r2SCAN meta-GGA gives La2Fe2O5S2 in C2/m a number of electrons in occupied 5d states per La atom of 1.3, a normalized first moment of the occupied La 5d projected density of states about the VBM of -2.97 eV, a number of electrons in occupied 4f states per La atom of 0.2, a normalized first moment of the occupied La 4f projected density of states about the VBM of -1.89 eV, a number of electrons in occupied 3d states per Fe atom of 5.8 and a normalized first moment of the occupied Fe 3d projected density of states about the VBM of -3.44 eV.
HSE06 hybrid DFT gives PdTe in #160 a computed band gap including spin-orbit coupling of 0.00 eV. As measured, PdTe (P63/mmc) has a band gap of 0 eV (a metal, no gap).
r2SCAN shifted to the HSE06 gap predicts that K2ZnCl2F2 in I4/mmm has an index of refraction at 589 nm for light polarized perpendicular to the c-axis of 1.59 and a refractive index at 589 nm for light polarized along c of 1.65.
r2SCAN meta-GGA predicts that NaRhBi in #129 has a DOS at the Fermi level (SOC included) of 0.70 per eV per atom.